HISS gives Al5PBi2Sb2 (R3m) (-0.8% biaxial strain in the (0001) plane) an atomic volume of 28 Å³/atom.
As measured, unstrained Cu3AsS4 (Pmn21) has a volume of 18.37 Å³/atom (diffraction). GGA-PBEsol predicts that Cu$_3$AsS$_4$ (P$\bar{4}$3m, cubic) (+2% biaxial strain in the (111) plane) has an atomic volume of 18 Å³/atom.
GGA-PBEsol gives ScSbO$_4$ (Cmmm, orthorhombic) a bulk modulus K of 183 GPa.
GGA-PBEsol gives LiYPdSi (F$\bar{4}$3m, cubic) an average electron effective mass of 0.49 mₑ.
r2SCAN+SOC gives BaMgCu$_2$P$_2$ (P$\bar{3}$m1, trigonal) (+1% biaxial strain in the (11-20) plane) an electronic density of states near the Fermi level (within about 0.2 eV) of 0.088 states/eV per atom.
HSE06+SOC predicts that Cs$_2$PuBr$_6$ (P$\bar{3}$m1, trigonal) has a net magnetic moment μ of 0.4 μB per atom.
GGA-PBEsol gives MgCd$_2$Be$_2$Te$_5$ (I$\bar{4}$m2, tetragonal) (remark: doubtful: two programs disagree under PBEsol) a birefringence Δn (n$_e$ − n$_o$) of 0.011.
LDA gives Li2RhIn (F-43m) (on the lattice of Li2AgIn) an electronic density of states near the Fermi level (within about 0.2 eV) of 0.380 states/eV per atom and a mean magnitude of the group velocity on the Fermi surface of 7.108 10⁵ m/s.
GGA-PBEsol gives Sr$_2$CaAu (P4mm, tetragonal) an atomic volume of 36 Å³/atom.
HSE gives Hg2Ge2P3Bi (C2) an E$_f$ of 0.1 eV atom⁻¹.
r2SCAN0 predicts that MgTiIrAl (F$\bar{4}$3m, cubic) (+0.8% biaxial strain in the (001) plane) has a calculated E$_g$^dir of 2.663 eV.
Experiment gives W (Im-3m) a volume of 15.85 Å³/atom (298 K, diffraction). rSCAN gives bcc W an atomic volume of 16 Å³/atom.